Computed values

crystal	space group	experiment	theory	mean atomic volume [Å³/atom]
MgAlSb	P4/nmm	-	r2SCAN+rVV10	22.2
Al5MgNi	#10	-	r²SCAN	16.3
AsCsLi2	#141	-	r²SCAN	37.3
Zr6Si	Fmmm	-	r²SCAN	21.8
AuGaO5Pd2	#12	-	r2SCAN+rVV10	11.6
Al3C2N	#187	-	r²SCAN	11.3
CuS2Ti	#160	-	r2SCAN+rVV10	16.1
Cr2S5Y2	#4	-	r2SCAN+rVV10	19.7
Cu2O5Se	#15	-	r2SCAN+U	11.6
Ir5SiTa2	#189	-	GGA-PBEsol	14.8
Al2S6TaZn	#156	-	r2SCAN+rVV10	19.4
Ag2TaSbO6	C2/c	-	SCAN	14.2
GaO6SbTi	#60	-	r2SCAN+rVV10	10.4
Ba4CaGe	#129	-	r²SCAN	50.1
CuO5Ru	#14	-	r2SCAN+rVV10	10.2
FeScSi	#62	-	r²SCAN	15.4
Sr3MoTe5	P-1	-	r2SCAN+rVV10	33.4
MnSi	#123	MnSi (P213): volume 11.84 Å³/atom (diffraction)	r²SCAN	11.1
Ni2Se3	#59	-	r2SCAN+rVV10	20.7
RhS4ScSr	#62	-	r²SCAN	19.9
Cu2Mo2Te5	P3	-	r2SCAN+rVV10	23.7
La2NiS6Zn	#4	-	r2SCAN+rVV10	20.3
Ba2C2Os	#164	-	r²SCAN	24.0
O7TiY2	#2	-	r2SCAN+rVV10	13.7